First-principles data

When 8H-SiC (+1% biaxial strain in the (0001) plane) is calculated with GGA-PBEsol, the volume is 11 Å³/atom. When unstrained SiC (8-layer polytype, P63mc) is measured, the volume is 10.34 Å³/atom (diffraction).
We ran PBE+D3(BJ) on Sb2SSeI2 in Pmn21, no. 31 (+1.2% uniaxial strain along [010]) and found that its volume is 30 Å³/atom.
When zinc-blende BN (-1.6% biaxial strain in the (001) plane) is calculated with MACE-MPA-0+D3(BJ) (machine-learned potential), the volume is 6 Å³/atom. Measurements on unstrained BN (F-43m) find a volume of 5.91 Å³/atom (diffraction).
We ran DFT-LDA on cubic BaSnO3 and found that its volume is 14 Å³/atom. In experiments on it, the volume is 13.87 Å³/atom (diffraction).
When TiGe in F-43m, no. 216 is calculated with r²SCAN+rVV10, the volume is 25 Å³/atom.
We ran GGA-PBE on BiLuO3 in P3m1 and found that its volume is 14 Å³/atom.
When Au2AgSn3 in P-3m1, no. 164 is calculated with GGA-PBEsol, the volume is 23 Å³/atom.
We ran PET-MAD-S 1.6+D3(BJ) (machine-learned potential) on Sc3InN4 in C2/c and found that its volume is 12 Å³/atom.